When C<sub>4</sub>H<sub>6</sub>N<sub>2</sub>Te<sub>2</sub>Ge (Pmmn) (P = 3 GPa) is calculated with rVV10 (remark: without LO-TO splitting), the highest zone-center phonon is 3080 cm⁻¹.

When Ru<sub>5</sub>Cr (Cmmm) is calculated with PBEsol+DMFT, the largest lasting moment of a d shell in the paramagnet is 0.559 μB, the largest instantaneous moment of a d shell is 2.139 μB and the mass enhancement of the quasiparticles is 1.304.

When Ta3B2 (P4/mbm) is calculated with PET-OMat-S (machine-learned potential), the formation energy is -0.7 eV per atom.

We ran GGA-PBEsol on AlCa<sub>2</sub>Ba (Cmcm) and found that its bulk modulus is 21 GPa.

We ran GGA-PBEsol on PbCd3Se2S2 (P1) (P1 order with 50% unlike pairs) and found that its energy relative to the Cm order with 64% unlike pairs is 12.04 meV/atom.

When MgKAsO<sub>4</sub> (I-4) is calculated with GGA-PBEsol, the bulk modulus is 42 GPa.

We ran optPBE-vdW on CrCa<sub>2</sub>SbO<sub>6</sub> (C2/m) (parallel magnetic moments) and found that its magnetic moment is 0.3 μB per atom. In experiments on CrCa2SbO6 (P21/c), the saturation moment per atom is 0.235 μB (polycrystal, 2 K, magnetization).

We ran DFT-LDA on SnFeNa<sub>2</sub>S<sub>4</sub> (Fmm2) and found that its magnetic moment is 0.0 μB per atom.

When Sn<sub>4</sub>Mg<sub>3</sub>GeO<sub>8</sub> (Pm) (P = 3 GPa) is calculated with MS-PBEl, the theoretical smallest direct gap is 0.698 eV.

When Au3Ni5 (I-4m2) (no spin) is calculated with HSE, the density of states within about 0.4 eV of the Fermi level is 0.782 states/eV per atom.

We ran vdW-DF3-opt2 on SrRuO<sub>3</sub> (SRO) (P6<sub>3</sub>mc) (P = 15 GPa) and found that its density of states within about 0.2 eV of the Fermi level is 0.681 states/eV per atom.

We ran PET-OMat-S (machine-learned potential) on hexagonal tungsten carbide (P-6m2) (uniaxial strain ∥ [11-20]: -3%) and found that its volume is 10 Å³ per atom. In the lab, unstrained WC (P-6m2) shows a volume of 10.32 Å³/atom (diffraction).